[r2SCAN meta-GGA] Sn3Zn2Te5 (R-3m): volume per atom = 28.5 Å3/atom
[HSE06+D3(BJ)] CH7N7O4 (Pc): volume per atom = 9.3 Å3/atom; vs experiment: volume 9.59 Å³/atom (293 K, diffraction)
[r2SCAN meta-GGA] Br5 Cs2 Hf1 I1 (I4mm), -1% biaxial strain in the (110) plane: volume per atom = 38.0 Å3/atom
[PET-MAD-S 1.6 (machine-learned potential)] Cu2 Se2 Te1 Zr1 (Imm2): volume per atom = 24.7 Å3/atom
[r2SCAN meta-GGA] erbium copper oxide ErCuO3 (R-3c) (remark: not the ground state): volume per atom = 10.5 Å3/atom
[PET-OMat-S (machine-learned potential)] Co2PtNi intermetallic (P4/mmm), -0.8% biaxial strain in the (001) plane: volume per atom = 12.1 Å3/atom
[AM05] lanthanum vanadium sulfide LaVS4 (I41/a): volume per atom = 23.2 Å3/atom
[GFN1-xTB (tight binding)] Al7 P5 Sb2 (R3m): volume per atom = 22.3 Å3/atom
[GFN1-xTB (tight binding)] Pt2 S2 Se4 Ti1 (P3m1), at 1 GPa (remark: doubtful: it relaxed to a cell whose proportions differ from the given one's by over 8%): volume per atom = 17.7 Å3/atom
[PET-OMat-S (machine-learned potential)] Ti2IrGa3 (R-3m): volume per atom = 15.6 Å3/atom
[CHGNet 0.3.0 (machine-learned potential)] TiGa2 intermetallic (Cmmm): volume per atom = 15.9 Å3/atom
[LAK] Ba1 Ca1 H1 Sb1 (P63mc): volume per atom = 33.9 Å3/atom
[rVV10] C5FeO5 (C2/c), at 1 GPa: volume per atom = 14.1 Å3/atom; vs experiment: C5FeO5 (C2/c) at ambient pressure: volume 16.01 Å³/atom (diffraction)
[DFT (PBEsol)] Ti12FeCo3 (C2/m), -3% biaxial strain in the (001) plane: volume per atom = 13.9 Å3/atom
[DFT (PBEsol)] tantalum titanium oxide TaTi5O12 (C2/m): volume per atom = 10.6 Å3/atom
[PET-OMat-S (machine-learned potential)] Mn8Sn intermetallic (I4/mmm): volume per atom = 11.9 Å3/atom
[r2SCAN meta-GGA] Ta (Fm-3m): volume per atom = 18.7 Å3/atom; vs experiment: Ta (P-421m): volume 18.44 Å³/atom (295 K, diffraction)
[r2SCAN meta-GGA] Sc2S3 (Fddd), +0.8% uniaxial strain along [001]: volume per atom = 21.4 Å3/atom
[r2SCAN meta-GGA] yttrium scandium nitride YSc7N8 (R-3m): volume per atom = 11.9 Å3/atom
[DFT-LDA] sodium indium gallium iodide NaIn2GaI4 (P2/m): volume per atom = 34.2 Å3/atom
[MS2] SbTeSe3 (P21/m), at 6 GPa: volume per atom = 24.1 Å3/atom
[DFT (PBEsol)] cadmium platinum gallium germanide Cd3PtGa3Ge2 (P-62m): volume per atom = 18.7 Å3/atom
[DFT (PBEsol)] Cl2 I2 Mg1 Tl2 (I4/mmm), at 1.5 GPa: volume per atom = 28.8 Å3/atom
[vdW-DF2] cadmium mercury zinc sulfide CdHg2Zn2S5 (R3m): volume per atom = 26.0 Å3/atom